Simulation summary

CaMg2As2 (space group P-3m1); PET-MAD-S 1.6 (machine-learned potential); average lattice thermal conductivity at 300 K: 6.945 W/(m K); lattice thermal conductivity κ_⊥ (normal to c) at 300 K: 7.566 W/(m K); lattice thermal conductivity κ_L along c at 300 K: 5.704 W/(m K); Tr(κ_L)/3 at 300 K with zero isotopic mass variance: 7.039 W/(m K)
3R-ScCuO2; LDA; atomic volume: 12 A^3/atom; vs measured: volume = 12.75 Å³/atom (diffraction)
rock-salt ScSe (space group Fm-3m); PBEsol; density of states N(E) averaged over approximately E_F ± 0.4 eV: 0.579 states/eV per atom
KZnAs (space group P6_3/mmc), uniaxial strain ε = +1% along [0001]; PBEsol (remark: without LO-TO splitting); highest Γ-point phonon frequency: 243 cm⁻¹
Ba2NH (space group R-3m), +0.5% equibiaxial strain in (0001); PBEsol; polycrystalline transverse sound velocity: 2.030 km s⁻¹; θ_D from the mean sound velocity: 234.8 K
HfPtSi (space group F-43m), -0.75% biaxial strain in the (111) plane; SevenNet-l3i5 (machine-learned potential); atomic volume: 19 A^3/atom; vs measured: unstrained HfPtSi (Pnma): volume = 15.91 Å³/atom (diffraction)
hexagonal Na3Sb (space group P6_3/mmc); PBEsol; ρ_calc: 2.746 g/cm3; mean distance to the closest neighbouring atom: 3.104 Å; a-axis length: 5.311 Å; unit-cell parameter c: 9.444 Å; average first-shell bond length around the Na site: 3.372 Å; vs measured: density = 2.67 g/cm³ (Na3As type), a = 5.36, c = 9.5 Å (α, hexagonal)
Zr2HfC3 (space group I4/mmm); PET-OMAD-S (machine-learned potential); arithmetic mean of the Voigt and Reuss shear moduli: 145.8 GPa; aggregate Young's modulus Y (VRH): 360.4 GPa; second-order elastic constant C11: 416.6 GPa; second-order elastic constant C12: 175.6 GPa; second-order elastic constant C13: 90.49 GPa; second-order elastic constant C33: 498.3 GPa
calcite LuBO3 (space group R-3c); LDA; ΔE_f: -3.4 eV/atom
ScLiGe (space group P6_3mc); PBEsol; lowest Γ-point phonon frequency excluding acoustic modes (imaginary reported as negative): 52.99 cm⁻¹
TiCuIrAl (space group F-43m); PBEsol; atomic volume: 14 A^3/atom
TiTaAg2 (space group P-6m2); PBEsol (remark: without LO-TO splitting); highest Γ-point phonon frequency: 220 cm⁻¹
tetragonal PbTiO3, pressurized to 20 GPa; HSE06; computed electronic band gap: 2.6 eV
Ta (space group Im-3m), +1.5% biaxial strain in the (001) plane; PBE; density of states N(E) averaged over approximately E_F ± 0.2 eV: 1.376 states/eV per atom; Fermi velocity averaged over the Fermi surface: 5.733 10⁵ m/s; orientationally averaged unscreened plasma frequency: 8.590 eV; unscreened plasma energy in the basal plane: 8.459 eV; intraband plasma frequency ω_p (E ∥ c): 8.845 eV; product of resistivity and electron mean free path, averaged over directions: 4.345 10⁻¹⁶ Ω m²; vs measured: unstrained Ta (Im-3m): plasma energy = 6.2 eV, plasma energy = 7.2 eV (295 K, Drude fit)
CdAs2 (space group I4_122), -1.6% equibiaxial strain in (001); PBEsol; a-axis length: 7.830 Å; unit-cell parameter c: 4.737 Å; ρ_calc: 5.998 g/cm3; mean distance to the closest neighbouring atom: 2.529 Å; shortest center-to-vertex distance in the As coordination polyhedron: 2.453 Å; longest center-to-vertex distance in the As coordination polyhedron: 2.679 Å; vs measured: unstrained CdAs2 (tetragonal, I4122): a = 7.95, c = 4.68 Å, density = 5.64 g/cm³
spinel ZnGa2O4; HSE06@PBE; computed electronic band gap: 4.3 eV
B2 RuGa, -1% equibiaxial strain in (110); PET-MAD-S 1.6 (machine-learned potential) (remark: without LO-TO splitting); highest Γ-point phonon frequency: 230 cm⁻¹
CdSnS2 (space group P-4m2), same cell size and shape as CdZnS2; MS2; Fermi velocity averaged over the Fermi surface: 3.243 10⁵ m/s
AlPO4 (space group I-4), pressurized to 4 GPa; PBEsol; relative volume variation: -16.43 %
B2 NiAl (space group Pm-3m); PET-OMAD-S (machine-learned potential); atomic volume: 12 A^3/atom; vs measured: volume = 11.96 Å³/atom (diffraction)
KTaO3 (space group Pm-3m), +2.4% biaxial strain in the (001) plane, other dimensions held; GW (G₀W₀@PBE); computed E_g^dir: 3.915 eV; vs measured: unstrained KTaO3 (Pm-3m): smallest direct gap = 4.35 eV (single crystal, spectroscopic ellipsometry)
PbHgO2 (space group R-3m); vdW-DF-C09; atomic volume: 20 A^3/atom
ZnSe (space group Fm-3m); optB88-vdW; Fermi velocity averaged over the Fermi surface: 4.491 10⁵ m/s; relative energy vs. the sphalerite-type polymorph: 216.6 meV/atom
CuInS2 (space group R-3m); PBE; atomic volume: 24 A^3/atom; vs measured: CuInS2 (I-42d): volume = 21.22 Å³/atom (diffraction)
TaRuAl2 (space group I-4m2); PBE; density of states N(E) averaged over approximately E_F ± 0.2 eV: 0.451 states/eV per atom; Fermi velocity averaged over the Fermi surface: 4.392 10⁵ m/s
InGaTe2 (space group P4/mmm); PBE; atomic volume: 29 A^3/atom
MgZn2Te3 (space group I-4m2); PBE+D3; computed electronic band gap: 1.5 eV
L12 AuCu3 (space group Pm-3m); PBEsol (remark: without LO-TO splitting); highest Γ-point phonon frequency: 227 cm⁻¹
LaAuGe (space group P6_3mc), pressurized to 1 GPa; PBEsol (remark: doubtful); density of states N(E) averaged over approximately E_F ± 0.2 eV: 0.168 states/eV per atom
Na2AuSn (space group F-43m); LDA; atomic volume: 20 A^3/atom
Ti2AlN (space group P6_3/mmc); r2SCAN; atomic volume: 13 A^3/atom
CaCd2P2 (space group P-3m1), same cell size and shape as CaZn2P2; LDA; conduction-band effective mass: 0.37 mₑ